Calculated properties

We ran LDA on Pd2Ag7 (space group P-31m) and found that its calculated electronic band gap is 0.00 eV. We ran HSE06+D3 on a 2D sheet of GeS4Se4Sn3 (space group Pm, #6) (1L) and found that its avg. NN distance rNN is 2.541 Å, its thickness t measured between outermost atomic centres is 3.314 Å, its a is 3.673 Å and its b-axis lattice constant is 12.69 Å. We ran r2SCAN on IrO6Ru2(0001) (space group P-3m1, #164) (slab thickness = 8.2 Å) and found that its avg. NN distance rNN is 2.074 Å, its film thickness (nucleus to nucleus) is 6.886 Å and its minimum atomic pair distance r_min is 2.045 Å. We ran vdW-DF3-opt2 on S2SbTe3Y6(010) (space group C2/m, #12) (slab thickness = 18.5 Å) and found that its work function φ is 3.21 eV. We ran PBEsol on Cu2SnS3 (space group Cc) and found that its atomic volume is 19.6 Å3/atom. In experiments on it, the volume is 20.06 Å³/atom (293 K, diffraction). When Pb incorporated on the Mn sublattice in B2 MnNi (substituted fraction x = 1/16) is calculated with r2SCAN, the density of states within about 0.4 eV of the Fermi energy is 0.516 states/eV per atom, the DOS spin polarization near EF is -41.52 %, the total magnetic moment per cell is 72.17 Bohr magnetons and the maximum local spin moment is 3.906 Bohr magnetons. When Sc incorporated on the Zr sublattice in MgZr2 (space group C2/m, #12) (substituted fraction x = 1/24) is calculated with HSE06, the energy of substitution is -0.26 eV. We ran rev-vdW-DF2 on a neutral Ru vacancy in LaYRu4 (space group F-43m) (24-atom cell) and found that its density of states within about 0.4 eV of the Fermi energy is 1.257 states/eV per atom.